Simulation summary

[PBEsol] NaBa4CuC2O10 [I-42m], under 12 GPa (remark: without LO-TO splitting): highest phonon wavenumber at q = 0 (without LO–TO splitting) = 1480 cm^-1
[PET-OMAD-S+D3(BJ) (machine-learned potential)] InBrI2 [Cm] (remark: without LO-TO splitting): highest phonon wavenumber at q = 0 (without LO–TO splitting) = 243 cm^-1
[PBEsol] PbCdSnSe3 [P3m1] (remark: without LO-TO splitting): highest phonon wavenumber at q = 0 (without LO–TO splitting) = 157 cm^-1
[rVV10] TeCl3 [Cm], under 4 GPa (remark: without LO-TO splitting): highest phonon wavenumber at q = 0 (without LO–TO splitting) = 306 cm^-1
[r2SCAN] HfNb2Mo [P4/mmm] (remark: without LO-TO splitting): highest phonon wavenumber at q = 0 (without LO–TO splitting) = 222 cm^-1
[PET-MAD-S 1.6 (machine-learned potential)] Au3Cu [Pm-3m], biaxially strained by -1% in the (110) plane (remark: without LO-TO splitting): highest phonon wavenumber at q = 0 (without LO–TO splitting) = 158 cm^-1
[PBEsol] Cs2Pb2I2Cl3Br [Amm2] (remark: without LO-TO splitting): highest phonon wavenumber at q = 0 (without LO–TO splitting) = 218 cm^-1
[rVV10] In4SSe3Te2 [R3m] (remark: without LO-TO splitting): highest phonon wavenumber at q = 0 (without LO–TO splitting) = 221 cm^-1
[r2SCAN] Ca5VO6 [C2/m], +2% strain along [010], no Poisson relaxation (remark: not the ground state; without LO-TO splitting): highest phonon wavenumber at q = 0 (without LO–TO splitting) = 481 cm^-1
[PBEsol] CdBe4S2Se3 [Imm2], +3% uniaxial strain along [010], other dimensions held (remark: without LO-TO splitting): highest phonon wavenumber at q = 0 (without LO–TO splitting) = 578 cm^-1
[PBEsol] Tl2HgSiSe4 [I-42m] (remark: without LO-TO splitting): highest phonon wavenumber at q = 0 (without LO–TO splitting) = 385 cm^-1
[PET-OMat-S (machine-learned potential)] delafossite cuprous ferrite [R-3m] (remark: without LO-TO splitting): highest phonon wavenumber at q = 0 (without LO–TO splitting) = 646 cm^-1 [experiment: highest zone-centre phonon 692 cm⁻¹ (delafossite 3R rhombohedral, single crystal, 300 K, polarized micro-Raman)]
[PET-MAD-S 1.6 (machine-learned potential)] zinc metatitanate (ZnTiO3) [Cmc2_1] (remark: without LO-TO splitting): highest phonon wavenumber at q = 0 (without LO–TO splitting) = 773 cm^-1
[HSE06] Li2CuAsS4 [I-42m] (remark: without LO-TO splitting): highest phonon wavenumber at q = 0 (without LO–TO splitting) = 408 cm^-1
[HSE06] Cu2Ga2STe3 [C2], sheared by +1.8% between the [100] and [010] axes (remark: without LO-TO splitting): highest phonon wavenumber at q = 0 (without LO–TO splitting) = 312 cm^-1
[r2SCAN] CuInTe2 [I-42d], +5.4% shear strain between [110] and [001] (remark: without LO-TO splitting): highest phonon wavenumber at q = 0 (without LO–TO splitting) = 172 cm^-1
[PET-OMAD-S (machine-learned potential)] NbWMoC3 [Cm] (remark: without LO-TO splitting): highest phonon wavenumber at q = 0 (without LO–TO splitting) = 653 cm^-1
[PBEsol] Ag2SnSb2 [R-3m] (remark: without LO-TO splitting): highest phonon wavenumber at q = 0 (without LO–TO splitting) = 140 cm^-1
[r2SCAN] Rh3AsP [I2_12_12_1], +2.4% biaxial strain parallel to (100), zero out-of-plane strain (remark: without LO-TO splitting): highest phonon wavenumber at q = 0 (without LO–TO splitting) = 366 cm^-1
[PBEsol] ZrHfZn [I4mm] (remark: without LO-TO splitting): highest phonon wavenumber at q = 0 (without LO–TO splitting) = 191 cm^-1
[r2SCAN] YSc3In2N6 [P2/m] (remark: without LO-TO splitting): highest phonon wavenumber at q = 0 (without LO–TO splitting) = 628 cm^-1
[WC] Pd2CuSn2 [P-3m1], in the Pd2AgSn2 lattice (remark: without LO-TO splitting): highest phonon wavenumber at q = 0 (without LO–TO splitting) = 184 cm^-1
[HSE06] La3As2Sb [P-3m1] (remark: without LO-TO splitting): highest phonon wavenumber at q = 0 (without LO–TO splitting) = 183 cm^-1
[r2SCAN] La2PtAl3 [R-3m], under 1 GPa (remark: without LO-TO splitting): highest phonon wavenumber at q = 0 (without LO–TO splitting) = 315 cm^-1
[r2SCAN+D3(BJ)] Ba2CuZn [R3m] (remark: without LO-TO splitting): highest phonon wavenumber at q = 0 (without LO–TO splitting) = 142 cm^-1
[HSE06] FrTl2TaO4 [I-42m] (remark: without LO-TO splitting): highest phonon wavenumber at q = 0 (without LO–TO splitting) = 836 cm^-1
[r2SCAN+D3(BJ)-ATM] Ca3ZnO4 [Cmmm] (remark: without LO-TO splitting): highest phonon wavenumber at q = 0 (without LO–TO splitting) = 533 cm^-1
[PBEsol] Ba3GeSn2O9 [P-3m1] (remark: without LO-TO splitting): highest phonon wavenumber at q = 0 (without LO–TO splitting) = 741 cm^-1
[PBEsol] Al4PAs3 [P-4m2] (remark: without LO-TO splitting): highest phonon wavenumber at q = 0 (without LO–TO splitting) = 426 cm^-1
[r2SCAN] Ag3VTe4 [P-43m], biaxially strained by +1% in the (110) plane (remark: without LO-TO splitting): highest phonon wavenumber at q = 0 (without LO–TO splitting) = 261 cm^-1
[LDA] Ga2AlBP4 [P-42m] (remark: without LO-TO splitting): highest phonon wavenumber at q = 0 (without LO–TO splitting) = 601 cm^-1
[r2SCAN] In2AlBAs4 [Amm2] (remark: without LO-TO splitting): highest phonon wavenumber at q = 0 (without LO–TO splitting) = 521 cm^-1